Computed values

According to HLE17, Fe2BP3O12 (P63/m) (on the r2SCAN+U structure) has a calculated smallest direct gap of 2.15 eV.

According to GGA-PBE, ZrCl4 (P2/c) has a formation energy per atom of -1.87 eV atom⁻¹. Experimentally, ZrCl4 (P2/c) has a formation enthalpy of -230 kcal/mol (298 K).

At the vdW-DF-cx level, ferroelectric LiTaO3 (R3c) shows an atomic volume of 10.6 Å3/atom. Measurements on it find a volume of 10.56 Å³/atom (diffraction).

At the B3LYP level, CePO4 (P21/c) shows a formation energy per atom of -3.26 eV atom⁻¹. In experiments on it, the formation enthalpy is -1964 kJ/mol, or -3.392 eV/atom (powder, 298 K, oxide melt solution calorimetry).

According to HSEsol, LaTe3 (Cmcm, No. 63) has a formation energy per atom of -1.24 eV atom⁻¹.

According to r²SCAN+rVV10, bcc V has an a-axis lattice constant of 2.975 angstrom. In the lab, it shows a = 3.028 Å (contains 0.038 wt% O and 0.021 wt% N, X-ray diffraction).

According to LAK, AuI (P42/ncm) (remark: it relaxed far from the starting structure) has an a-axis lattice constant of 5.103 angstrom and a unit-cell parameter c of 11.842 angstrom. Experiment gives it a = 4.35, c = 13.73 Å (diffraction).

At the HSE06+D3 level, pyrite-type OsS2 (Pa-3) shows a formation energy per atom of -0.65 eV atom⁻¹. As measured, OsS2 (Pa-3) has a formation enthalpy of -146.9 kJ/mol (298 K).